First-principles data

Crystal	Symmetry	System	observed	Theory	Remark	Result
CCl₄	I-42m	-	-	rVV10	-	absorption edge at α = 10 μm⁻¹ 5.262 eV; spectral reflectance at 589 nm 9.721 %; optical constant n at 589 nm 1.906; optical extinction coefficient at a wavelength of 589 nm 0.000; optical constant n at 193 nm 2.474; optical extinction coefficient at a wavelength of 193 nm 0.773
SnRaLiNaSe₄	I-4	-	-	M06-2X	doubtful: the result may have an error that comes from the set-up or the analysis	absorption edge at α = 10 μm⁻¹ 5.911 eV; spectral reflectance at 589 nm 11.27 %; optical constant n at 589 nm 2.011; optical constant n at 193 nm 2.683; optical extinction coefficient at a wavelength of 193 nm 1.188
HgCdTl₄Si₂Te₈	P-42m	-	-	SCAN	-	absorption edge at α = 10 μm⁻¹ 1.629 eV; spectral reflectance at 589 nm 38.59 %; optical constant n at 589 nm 4.066; optical constant n at 193 nm 1.237; optical extinction coefficient at a wavelength of 193 nm 2.197
AlScY₂O₆	R-3	-	-	MN15-L	-	absorption edge at α = 10 μm⁻¹ 6.235 eV; spectral reflectance at 589 nm 11.31 %; optical constant n at 589 nm 2.013; optical extinction coefficient at a wavelength of 589 nm 0.000; optical constant n at 193 nm 3.004; optical extinction coefficient at a wavelength of 193 nm 0.336
wolframite-type MoMgO₄	-	-	MoMgO4 (C2/m): refractive index 1.82 (powder, at 589 nm, least principal value, grain immersion in white light)	DD-r2SCANH	-	absorption edge at α = 10 μm⁻¹ 4.856 eV; spectral reflectance at 589 nm 14.36 %; optical constant n at 589 nm 2.220; optical extinction coefficient at a wavelength of 589 nm 0.000; optical constant n at 193 nm 2.492; optical extinction coefficient at a wavelength of 193 nm 1.431
Pb2ZnF6	I4/mmm	-	-	PBEsol	-	absorption edge at α = 10 μm⁻¹ 4.812 eV; spectral reflectance at 589 nm 10.80 %; optical constant n at 589 nm 1.979; optical extinction coefficient at a wavelength of 589 nm 0.000; optical constant n at 193 nm 2.119; optical extinction coefficient at a wavelength of 193 nm 1.106
HgCN₂	P2₁/c	-1.5% biaxial strain in the (001) plane	-	r2SCAN+rVV10	-	absorption edge at α = 10 μm⁻¹ 3.231 eV; spectral reflectance at 589 nm 16.88 %; optical constant n at 589 nm 2.394; optical extinction coefficient at a wavelength of 589 nm 0.000; optical constant n at 193 nm 2.116; optical extinction coefficient at a wavelength of 193 nm 1.207
CsFr₃BrCl₃	Amm2	-	-	mBEEF	-	absorption edge at α = 10 μm⁻¹ 5.945 eV; spectral reflectance at 589 nm 5.330 %; optical constant n at 589 nm 1.600; optical extinction coefficient at a wavelength of 589 nm 0.000; optical constant n at 193 nm 1.947; optical extinction coefficient at a wavelength of 193 nm 0.245
β-WSi₂	-	+2% uniaxial strain along [0001]	unstrained WSi2 (C11b, I4/mmm): refractive index 1.159 (single crystal, at 193.7 nm, in the basal plane, reflectivity and ellipsometry)	SCAN	-	absorption edge at α = 10 μm⁻¹ 1.456 eV; spectral reflectance at 589 nm 55.15 %; optical constant n at 589 nm 6.164; optical extinction coefficient at a wavelength of 589 nm 1.911; optical constant n at 193 nm 2.523; optical extinction coefficient at a wavelength of 193 nm 3.571
LaLi₃As₂	P-3m1	-	-	r2SCAN	-	absorption edge at α = 10 μm⁻¹ 1.475 eV; spectral reflectance at 589 nm 36.15 %; optical constant n at 589 nm 3.671; optical extinction coefficient at a wavelength of 589 nm 1.086; optical constant n at 193 nm 1.544; optical extinction coefficient at a wavelength of 193 nm 2.262
CoFeLa₂O₆	R-3	-	-	HSEsol	-	absorption edge at α = 10 μm⁻¹ 3.529 eV; spectral reflectance at 589 nm 18.73 %; optical constant n at 589 nm 2.526; optical extinction coefficient at a wavelength of 589 nm 0.000; optical constant n at 193 nm 1.943; optical extinction coefficient at a wavelength of 193 nm 0.778
ordered Mg₀.₅Cd₀.₅Te	Amm2	-	-	PBEsol	-	absorption edge at α = 10 μm⁻¹ 2.469 eV; spectral reflectance at 589 nm 27.38 %; optical constant n at 589 nm 3.184; optical extinction coefficient at a wavelength of 589 nm 0.180; optical constant n at 193 nm 1.142; optical extinction coefficient at a wavelength of 193 nm 2.439
ordered Cd₀.₇₅Zn₀.₂₅S	R-3m	at 4 GPa	-	HSE06	-	absorption edge at α = 10 μm⁻¹ 3.583 eV; spectral reflectance at 589 nm 23.63 %; optical constant n at 589 nm 2.892; optical extinction coefficient at a wavelength of 589 nm 0.007; optical constant n at 193 nm 1.790; optical extinction coefficient at a wavelength of 193 nm 2.382
Bi₂CaGeO₆	R3	on the lattice of CaBi2NbO6	-	HSE06	-	absorption edge at α = 10 μm⁻¹ 4.109 eV; spectral reflectance at 589 nm 16.02 %; optical constant n at 589 nm 2.335; optical extinction coefficient at a wavelength of 589 nm 0.000; optical constant n at 193 nm 2.275; optical extinction coefficient at a wavelength of 193 nm 1.532
GaAlIn₂Se₄	P1	-	-	r2SCAN	-	absorption edge at α = 10 μm⁻¹ 1.843 eV; spectral reflectance at 589 nm 33.23 %; optical constant n at 589 nm 3.612; optical extinction coefficient at a wavelength of 589 nm 0.607; optical constant n at 193 nm 1.641; optical extinction coefficient at a wavelength of 193 nm 2.005
KInS2	Pna21	-	-	PBEsol	-	absorption edge at α = 10 μm⁻¹ 2.958 eV; spectral reflectance at 589 nm 20.10 %; optical constant n at 589 nm 2.625; optical extinction coefficient at a wavelength of 589 nm 0.022; optical constant n at 193 nm 1.638; optical extinction coefficient at a wavelength of 193 nm 1.725
Pb₂Zn₂SSe₂Te	Amm2	-	-	B1WC	-	absorption edge at α = 10 μm⁻¹ 2.193 eV; spectral reflectance at 589 nm 33.59 %; optical constant n at 589 nm 3.739; optical extinction coefficient at a wavelength of 589 nm 0.249; optical constant n at 193 nm 1.593; optical extinction coefficient at a wavelength of 193 nm 1.982
CuNCO	Pm	-	-	HSE06	-	absorption edge at α = 10 μm⁻¹ 2.642 eV; spectral reflectance at 589 nm 21.48 %; optical constant n at 589 nm 2.727; optical extinction coefficient at a wavelength of 589 nm 0.000; optical constant n at 193 nm 2.038; optical extinction coefficient at a wavelength of 193 nm 1.608
NiAs-type BaO	P63/mmc	-	BaO (rock-salt, Fm-3m): refractive index 1.98 (at 589 nm)	MS0	-	absorption edge at α = 10 μm⁻¹ 4.214 eV; spectral reflectance at 589 nm 13.10 %; optical constant n at 589 nm 2.134; optical extinction coefficient at a wavelength of 589 nm 0.000; optical constant n at 193 nm 2.318; optical extinction coefficient at a wavelength of 193 nm 0.930
ZrCu₃LiTe₄	P-43m	-	-	r2SCAN	-	absorption edge at α = 10 μm⁻¹ 2.205 eV; spectral reflectance at 589 nm 34.61 %; optical constant n at 589 nm 3.840; optical extinction coefficient at a wavelength of 589 nm 0.251; optical constant n at 193 nm 2.070; optical extinction coefficient at a wavelength of 193 nm 1.525
TiZrMg₂O₆	R3	-	-	r2SCAN	-	absorption edge at α = 10 μm⁻¹ 4.221 eV; spectral reflectance at 589 nm 13.93 %; optical constant n at 589 nm 2.191; optical extinction coefficient at a wavelength of 589 nm 0.000; optical constant n at 193 nm 2.293; optical extinction coefficient at a wavelength of 193 nm 1.085
SnS2	P63/mmc	-	SnS2 (P-3m1): refractive index 2.85 (in the basal plane)	r2SCAN+D3(BJ)	-	absorption edge at α = 10 μm⁻¹ 1.985 eV; spectral reflectance at 589 nm 32.19 %; optical constant n at 589 nm 3.479; optical extinction coefficient at a wavelength of 589 nm 0.678; optical constant n at 193 nm 2.670; optical extinction coefficient at a wavelength of 193 nm 2.547
MoMgCa₂O₆	C2/m	-	-	PBE0	-	absorption edge at α = 10 μm⁻¹ 4.916 eV; spectral reflectance at 589 nm 12.89 %; optical constant n at 589 nm 2.120; optical extinction coefficient at a wavelength of 589 nm 0.000; optical constant n at 193 nm 1.705; optical extinction coefficient at a wavelength of 193 nm 1.072
tetragonal SnSrO₃	-	at 3 GPa	-	PBEsol	-	absorption edge at α = 10 μm⁻¹ 3.647 eV; spectral reflectance at 589 nm 13.93 %; optical constant n at 589 nm 2.191; optical extinction coefficient at a wavelength of 589 nm 0.000; optical constant n at 193 nm 2.578; optical extinction coefficient at a wavelength of 193 nm 0.687